DFT results

We ran SOGGA11-X on Cs2LiIrO6 in Fm-3m and found that its volume per atom is 15.8 A^3/atom. We ran DFT (PBEsol) on PbCdSe2 in P3m1 (at 8 GPa) and found that its volume per atom is 27.7 A^3/atom. We ran DFT (r2SCAN) on Cu3SbSe4 in Amm2 and found that its volume per atom is 21.8 A^3/atom. As measured, Cu3SbSe4 (I-42m) has a volume of 22.59 Å³/atom (diffraction). We ran DFT (r2SCAN) on V2Cr2Al5 in Immm (+1% biaxial strain in the (001) plane) and found that its volume per atom is 15.1 A^3/atom. We ran PET-OMAD-S+D3(BJ) (machine-learned potential) on C12H12N2Se2 in P-1 (at 3 GPa) and found that its volume per atom is 8.7 A^3/atom. We ran DFT (PBEsol) on AuZnInSe3 in Cm (P1 order with 57% unlike pairs) and found that its volume per atom is 25.3 A^3/atom. When AgAuCdSiSe4 in I-4 is calculated with hybrid DFT (HSE06), the volume per atom is 25.6 A^3/atom. When L12 Cu3Au in Pm-3m is calculated with SevenNet-0 (machine-learned potential), the volume per atom is 13.4 A^3/atom. As measured, it has a volume of 13.08 Å³/atom (diffraction). When VFeIrNi in Pmmm (-0.5% biaxial strain in the (001) plane) is calculated with DFT (r2SCAN) (remark: doubtful), the volume per atom is 12.4 A^3/atom. We ran DFT (PBEsol) on Pb4STe3 in P4/mmm (+1% uniaxial strain along [001]) and found that its volume per atom is 32.0 A^3/atom. When CaSe2 in C2/c is calculated with DFT (PBEsol), the volume per atom is 24.9 A^3/atom. When Ga2S2Te in I41md is calculated with hybrid DFT (HSE06) (remark: doubtful: the cell may not be fully relaxed), the volume per atom is 26.1 A^3/atom. When FeCoPt2Ni2 in P-6m2 (at 2 GPa) is calculated with DFT (r2SCAN), the volume per atom is 12.6 A^3/atom. When Ca2Al2Te5 in P-3m1 (-1.6% biaxial strain in the (0001) plane) is calculated with rev-vdW-DF2, the volume per atom is 32.1 A^3/atom. When CeIr3B in Pm-3m is calculated with DFT (r2SCAN), the volume per atom is 15.3 A^3/atom. When LuAgSi in P-62m is calculated with DFT (PBEsol), the volume per atom is 18.4 A^3/atom.